First-principles data

## rhombohedral TaCu₃S₃Se (R3m)
PET-MAD-S 1.6 (machine-learned potential) results
polycrystalline shear modulus in the Voigt-Reuss-Hill approximation: 23.60 GPa
polycrystalline Young's modulus (Hill): 58.82 GPa
c11: 66.78 GPa
c12: 20.25 GPa
c13: 27.59 GPa
c33: 63.78 GPa

## VTi2Se6 (R-3), on the lattice of SnTi2Se6
HSE06+D3(BJ) results
magnetic moment per atom: 0.1 μ_B/atom

## tetragonal ordered Hf₀.₅Zr₀.₅Cu (P4mm)
rev-vdW-DF2 results
density of electronic states g(E) within roughly 0.2 eV on either side of the Fermi level: 0.571 states/eV per atom
Fermi-surface average of v_F: 4.675 10⁵ m/s

## tetragonal NiMg₂ (I4/mcm)
BEEF-vdW results
calculated E_g: 0.0 eV

## L12 Ni3Sn (Pm-3m)
WC results
average volume per atom: 13 Å3/atom
measured: volume 13.03 Å³/atom (diffraction)

## tetragonal WTa₂ (P4/nmm)
GAM results
density of electronic states g(E) within roughly 0.2 eV on either side of the Fermi level: 0.891 states/eV per atom

## TiNi2Al (I4/mmm)
r2SCAN meta-GGA results
calculated E_g: 0.0 eV
measured: TiNi2Al (Heusler, Fm-3m): band gap 0 eV (a metal, no gap)

## monoclinic Cd₂Pt₄YCa₃ (C2)
PET-OMAD-S (machine-learned potential) results
ΔH_f: -0.8 eV per atom

## orthorhombic AlYO₃ (Imma), uniaxial [100] strain of -3%, laterally clamped
HSE06+BSE results
BSE refractive index at 589 nm: 2.065
measured: unstrained AlYO3 (Pnma): refractive index 1.95 (298 K, Ce-activated)

## tetragonal PtNiCo₂Zr₈ (P422)
PET-OMat-S (machine-learned potential) results
remark: without LO-TO splitting
top zone-centre optical mode: 204 cm⁻¹

## monoclinic MgTe (Cm)
vdW-DF-cx results
calculated E_g: 2.6 eV
measured: MgTe (F-43m): band gap 3.5 eV (quoted in the Experimental column of Table 1)

## monoclinic ordered Zr₀.₅Ti₀.₅Se₂.₅S₀.₅ (Pm)
GFN1-xTB (tight binding) results
average volume per atom: 20 Å3/atom

## AgAuCuSbSe4 (I-4)
r²SCAN+D4 results
ΔH_f: -0.1 eV per atom

## rhombohedral Ga₂InBAs₄ (R3m)
DFT-LDA results
density of electronic states g(E) within roughly 0.2 eV on either side of the Fermi level: 0.034 states/eV per atom

## monoclinic GePbSi₂C₃Sn (Cm)
HSE06 hybrid DFT results
average volume per atom: 16 Å3/atom

## rhombohedral Sn₆Cu₃NiCo₂ (R-3), at 16 GPa
r2SCAN meta-GGA results
calculated E_g: 0.0 eV